Simulation summary

formula  space group  system  measured  functional  remark  result
zinc-blende boron phosphide  F4̄3m, cubic  (110) face, 8.0 Å slab  -  r²SCAN+D4  -  surface energy γ 2.3 J/m²
CaN2  -  (100) film, about 9 Å thick, with Mg for the outermost Ca  -  PBE+D3  -  electron work function 2.9 eV
Ge₂SiSn  P4̄m2, tetragonal  -  -  DFT-PBE  -  bulk elastic modulus 57 GPa
As₃In₈PSb₄  P3m1, trigonal  -  -  DFT-PBE  -  excess enthalpy over a mechanical mixture of P3m1 In₂PSb and P3m1 In₂AsSb 0.004 meV per atom
Al₂Cu₂Ga  P3m1, trigonal  (112̄0) face, 6.2 Å slab  -  rev-vdW-DF2  -  electron work function 4.6 eV
aluminum nitride  F4̄3m, cubic  (110) face, 9.3 Å slab  bulk AlN (zincblende, F-43m): band gap 5.4 eV (0 K)  PBE+D3(BJ)  -  computed VBM–CBM gap 2.7 eV
B2 AuLu  -  (110) face, 5.0 Å slab  -  DFT-PBE  -  surface energy γ 1.0 J/m²
zinc-blende gallium phosphide  -  (110) face, 3.8 Å slab  ionisation energy 5.95 eV ((110) face)  PBE+D3  -  E_vac − E_VBM 5.6 eV
TiPtSe4  P-3m1  neutral Se vacancy (next to 3 Pt), 24-atom cell  -  optB88-vdW  -  electronic density of states near the Fermi level (within about 0.4 eV) 0.393 states/eV per atom
tin disulfide  Fd3̄m, cubic  (001) face, 10.4 Å slab  -  DFT (r2SCAN)  -  mean nearest-neighbour distance 2.525 angstrom; vertical distance between the film's topmost and bottommost nuclei 8.306 angstrom; shortest interatomic distance 2.466 angstrom
SnGeSi4  P3m1  (11-20) surface, 6.1 Å film, hydrogen-capped  -  SCAN  -  E_vac − E_VBM 5.0 eV
GeS₃SeSn  P1, triclinic  -  -  DFT (r2SCAN)  -  static ε_r 9
Ge₃O₄Zn  Cmmm, orthorhombic  -  -  DFT-PBE  -  ΔH_f -0.8 eV atom⁻¹
Co₂NiSi₆  P3̄m1, trigonal  As at the Si position (next to 1 Co and 3 Ni), As doping level: 16.7%  -  optB88-vdW  -  electronic density of states near the Fermi level (within about 0.4 eV) 0.281 states/eV per atom
iron(III) tantalate  P2₁/c, monoclinic  (001) face, 10.2 Å slab  -  DFT (r2SCAN)  not the ground state  magnetization M 0.8 μ_B/atom
GeSe₂Sn  Pmc2₁, orthorhombic  2D sheet, 3-layer slab  -  DFT (LDA)  -  cleavage energy E_cl 0.5 J/m²
Ga2NP  P3m1  -  -  SevenNet-l3i5 (machine-learned potential)  -  V/N 16 Å³/atom
CdI2-type iridium ditelluride  -  (101̄0) face, 13.6 Å slab  -  PET-MAD-S 1.6 (machine-learned potential)  -  surface energy γ 0.7 J/m²
GeSi2N4  P21/m  neutral Si vacancy (site 2 of 2), 28-atom cell, from the pure elements  -  SevenNet-0 (machine-learned potential)  -  energy of formation 11.0 eV
AgCuIn₂Te₄  I4̄, tetragonal  Ge at the In position (site 1 of 2), 1 of 8 replaced  -  DFT-PBEsol  -  a-axis length 6.296 angstrom; unit-cell parameter c 12.58 angstrom; mean dopant-site bond length (CN = 4) 2.772 angstrom; ΔV_atom/V_atom -0.553 %
Si5GeN8  I-4  -  -  PET-OMat-S+D3(BJ) (machine-learned potential)  -  excess enthalpy over a mechanical mixture of I4̄3d Ge₃N₄ and I4̄3d Si₃N₄ 4.404 meV per atom
Ge7Si9  Pm  Al substituting for Si (site 5 of 9), 1 in 18  -  DFT-PBEsol  -  a-axis length 7.872 angstrom; unit-cell edge length b 3.915 angstrom; unit-cell parameter c 11.81 angstrom; mean dopant-site bond length (CN = 4) 2.448 angstrom; ΔV_atom/V_atom 0.757 %
Cd₄S₃Se₂Zn  R3m, rhombohedral  -  -  MACE-MPA-0 (machine-learned potential)  -  c44 12.44 GPa; Voigt-Reuss-Hill Poisson ratio ν_VRH 0.358
Mg2Si  Fm-3m  (110) surface, 9.0 Å film  -  DFT (r2SCAN)  -  mean nearest-neighbour distance 2.690 angstrom; vertical distance between the film's topmost and bottommost nuclei 6.696 angstrom; shortest interatomic distance 2.667 angstrom
Al₄Co₂CuNiRu₄  C2/m, monoclinic  -  -  DFT (LDA)  doubtful  V/N 12 Å³/atom
Be₂CoMn  Fm3̄m, cubic  (110) face, 7.4 Å slab  -  optB88-vdW  -  electron work function 5.1 eV
GeSi₃  Imm2, orthorhombic  neutral native Ge interstitial, supercell size: 32 atoms  -  AM05  -  computed HOMO-LUMO energy gap ΔE_HL 0.000 eV
CGe₂Si₃  I4̄m2, tetragonal  (100) face, 7.2 Å slab  -  DFT-PBEsol  -  surface energy γ 1.0 J/m²
Cl₂CuN₂Rh₂  R3m, rhombohedral  -  -  DFT-PBE  -  electronic density of states near the Fermi level (within about 0.4 eV) 0.430 states/eV per atom
Mo3B  Cmcm  -  -  DFT-PBE  -  a-axis length 3.144 angstrom; unit-cell edge length b 9.217 angstrom; unit-cell parameter c 7.323 angstrom
BiTe₃Y  R3m, rhombohedral  2D sheet, 2-layer slab  -  DFT-PBE  doubtful  E_vac − E_VBM 5.8 eV
InN₂Sc  P4/mmm, tetragonal  (110) face, 4.5 Å slab  -  DFT-PBE  -  computed VBM–CBM gap 0.2 eV